First-principles data

## tetragonal thallium monoselenide
PET-MAD (a learned potential that was trained on r2SCAN), at its own relaxed structure and not DFT's results
heat of formation: -0.40 eV/atom
lab value: formation enthalpy = -61.1 kJ/mol (tetragonal, 298 K)

## hexagonal Sc₃In (P6₃/mmc)
BEEF-vdW results
atomic volume: 23.4 Å3/atom
lab value: volume = 23.13 Å³/atom (diffraction)

## CaB₆ (calcium hexaboride) (Pm3̄m)
r2SCAN+D4 results
atomic volume: 10.0 Å3/atom
lab value: volume = 10.21 Å³/atom (diffraction)

## B2 ZrRu (Pm-3m)
PET-OMATPES (a learned potential that was trained on r2SCAN), at its own relaxed structure and not DFT's results
heat of formation: -0.74 eV/atom
lab value: formation enthalpy = -137 kJ/mol (calorimetry)

## chalcopyrite copper aluminum ditelluride, after r2SCAN+rVV10 structural relaxation
PBEsol-1/2 results
computed E_gap: 2.20 eV
lab value: band gap = 2.06 eV

## cubic gallium antimonide, after r2SCAN+rVV10 structural relaxation
PBE0 results
computed min. direct gap: 1.42 eV
lab value: band gap = 0.67 eV (zincblende, 300 K)

## HfRh (Pm-3m)
MS2 results
net magnetic moment μ: 0.00 μB/atom

## tetradymite-type Sb₂Te₂Se
vdW-DF2 results
computed E_gap: 0.15 eV
lab value: band gap = 0.34 eV (296 K, optical transmission)